* wurtzite AlSb (space group P63mc): PET-OMat-S (machine-learned potential) V/N 30.2 Å^3/atom; vs observed: AlSb (F-43m): volume = 28.86 Å³/atom (diffraction)
* CaFeO6Si2 (space group C2/c), -2% biaxial strain in the (100) plane: GGA-PBEsol net spin moment 0.40 μB/atom
* Nb3Mo3Al2 (space group R32), -2% biaxial strain in the (0001) plane: GGA-PBEsol calculated electronic band gap 0.00 eV
* CsCu4Se3 (space group P4/mmm): DFT-LDA ρ_calc 6.654 g/cc, nearest-neighbor distance averaged over all atoms 2.534 Å, lattice parameter along the a axis 3.933 Å, cell parameter along the c axis 10.07 Å, average distance from the Cu site to its 8 nearest neighbors 2.608 Å; vs observed: a = 4.09, c = 10.07 Å
* Li2NbO6Ta (space group R3): DFT-LDA average high-frequency dielectric constant 5.361, long-wavelength refractive index n_∞ averaged over polarisation directions 2.316, refractive index difference n_e − n_o 0.005
* NiO6Sr2Te (space group I4/m): GGA-PBEsol (remark: not the ground state) V/N 12.2 Å^3/atom; vs observed: NiO6Sr2Te (C2/m): volume = 12.34 Å³/atom (diffraction)
* CNb2O (space group P-6m2), at 15 GPa: GGA-PBEsol electronic DOS in a window of about ±0.2 eV centered on the Fermi energy 0.128 states/eV per atom
* CsMgRbSe2 (space group P-4m2): DFT-LDA formation enthalpy -0.87 eV/atom